Benchmark for TiCl4 (P21/c)

Density
- calculated, r²SCAN+U: 1.96 g/cm³
- calculated, r²SCAN+rVV10: 2.2 g/cm³
- experiment: 2.06 g/cm³ (solid)
- experiment: 2.11 g/cm³ (monoclinic, X-ray diffraction)

Volume
- calculated, LAK: 28.72 Å³/atom
- calculated, PBE0: 41.22 Å³/atom
- calculated, PBE+D3: 29.75 Å³/atom
- calculated, SCAN: 31 Å³/atom
- calculated, PBEsol: 33.98 Å³/atom
- calculated, r²SCAN+D3: 29.29 Å³/atom
- calculated, MS2: 34.64 Å³/atom
- calculated, PBE: 41.49 Å³/atom
- calculated, vdW-DF2: 31.1 Å³/atom
- calculated, r²SCAN: 31.76 Å³/atom
- calculated, vdW-DF-cx: 32.1 Å³/atom
- calculated, LDA: 25.86 Å³/atom
- calculated, r²SCAN+U: 32.06 Å³/atom
- calculated, r²SCAN+rVV10: 28.67 Å³/atom
- experiment: 29.62 Å³/atom (150 K, diffraction)